Simulation summary

Formula; Symmetry; Case; Theory; Remark; Result; observed
AlAs2Ga2N; Imm2, #44; -; hybrid DFT (HSE06); -; calculated minimum vertical band gap 0.398 eV; -
Ag2GeTe2S; Cmc21; -; DFT (PBEsol); without LO-TO splitting; highest optical phonon frequency at Γ 306 cm^-1; -
AsIn5P4; I-4, #82; -; DFT (PBEsol); -; "lowest Γ-point phonon frequency excluding acoustic modes (imaginary reported as negative) 66.81 cm^-1; directionally averaged lattice thermal conductivity κL at room temperature 38.26 W/mK; phonon thermal conductivity perpendicular to the c-axis at room temperature 38.47 W/mK; lattice contribution to the c-axis thermal conductivity at room temperature 37.83 W/mK; mean κ_lat of the monoisotopic crystal at room temperature 38.44 W/mK"; -
H6IrPbRb; F-43m, #216; -; DFT (r2SCAN); doubtful; harmonic mean of the directional hole effective masses 3.394 m_e; -
KAlO2; Pna21; -; HISS; -; calculated band gap Eg 6.6 eV; -
B20 ruthenium monosilicide; -; -1.5% uniaxial strain along [001]; HISS; -; calculated band gap Eg 0.9 eV; unstrained RuSi (P213): band gap = 0.26 eV (electrical transport)
CaP; P-6m2; -; hybrid DFT (HSE06); doubtful: it includes the strain energy of another functional's geometry; enthalpy of formation -1.1 eV atom⁻¹; -
Al2As4In5Sb3; R3m, #160; -; PET-OMAD-S (machine-learned potential); -; lowest Γ-point phonon frequency excluding acoustic modes (imaginary reported as negative) 22.55 cm^-1; -
Ag2CuRh; P4mm, #99; -; DFT (r2SCAN); -; "ρ 10.62 g/cm3; average distance from each atom to its closest neighbor 2.655 angstrom; lattice constant a 2.787 angstrom; c 7.694 angstrom; average nearest-neighbor distance at the 12-coordinate Ag site 2.827 angstrom"; -
CoPd5; P-62m, #189; +2.25% biaxial strain in the (10-10) plane, other dimensions held; hybrid DFT (HSE06); doubtful: the cells may be in different spin or electronic states, so their differences needn't come from the stated change; net magnetization 0.7 Bohr magnetons per atom; -
CoFe7; Im-3m, #229; -; DFT (r2SCAN); -; "ρ 8.083 g/cm3; average distance from each atom to its closest neighbor 2.467 angstrom; lattice constant a 5.696 angstrom; average nearest-neighbor distance at the 8-coordinate Co site 2.467 angstrom"; -
In3B2P2Sb3; R3m; -; DFT (PBEsol); -; enthalpy of formation 0.4 eV atom⁻¹; -
Ba2Sc2AsP; Imma; -; DFT (r2SCAN); -; average volume per atom 33 Å^3/atom; -
BaPdAs; P-6m2; -; r²SCAN-L; -; enthalpy of formation -1.0 eV atom⁻¹; -
Ba3InO; Pm-3m, #221; -; DFT (PBEsol); -; "ħω_p (directional average) 3.334 eV; direction-averaged ρλ 15.89 10⁻¹⁶ Ω m²; Hill-averaged Poisson ratio 0.284; speed of sound (longitudinal, polycrystalline) 3.291 km/s; transverse sound velocity vt of the polycrystalline aggregate 1.808 km/s; elastic Debye temperature θD 189.4 K"; -
GaSc3SeTe5; Pm, #6; -; rVV10; -; lowest Γ-point phonon frequency excluding acoustic modes (imaginary reported as negative) 16.00 cm^-1; -
lanthanum vanadate; Pban, #50; -; hybrid DFT (HSE06); -; calculated band gap Eg 4.0 eV; LaVO4 (monoclinic monazite, P21/c): band gap = 3.5 eV (powder)
Cl6Rb3Y; R-3, #148; on the lattice of Rb3LaCl6; hybrid DFT (HSE06); -; calculated minimum vertical band gap 6.404 eV; -
As2GaIn3Sb2; C2/m, #12; -; DFT (r2SCAN); -; "lattice constant a 13.81 angstrom; lattice parameter b 4.018 angstrom; c 7.236 angstrom; ρ 6.841 g/cm3; average distance from each atom to its closest neighbor 2.809 angstrom; lattice angle β of the conventional cell 102.4 °"; -
Li2Ta3; I4/mmm, #139; -; DFT (r2SCAN); -; "ρ 10.52 g/cm3; average distance from each atom to its closest neighbor 2.764 angstrom; lattice constant a 3.344 angstrom; c 15.71 angstrom; average nearest-neighbor distance at the 14-coordinate Li site 3.043 angstrom"; -
CoRh2Ta; P4/mmm, #123; -; HISS; -; "DOS within ~0.2 eV of EF 0.303 states/eV per atom; Fermi velocity averaged over the Fermi surface 6.115 10⁵ m/s"; -
TaTi2W2; I4/mmm, #139; on the lattice of TaW2Mo2; DFT (PBEsol); -; calculated band gap Eg 0.0 eV; -
Cu2HgSiSe2S2; Fmm2; -; hybrid DFT (HSE06); -; "harmonic mean of the directional hole effective masses 0.483 m_e; mixing energy relative to Cu2HgSiS4 and Cu2HgSiSe4 in the I-42m structure 6.612 meV per atom"; -
Sn2O3; C2/m; +2% biaxial strain in the (001) plane, other dimensions held; LMBJ; -; calculated band gap Eg 2.1 eV; -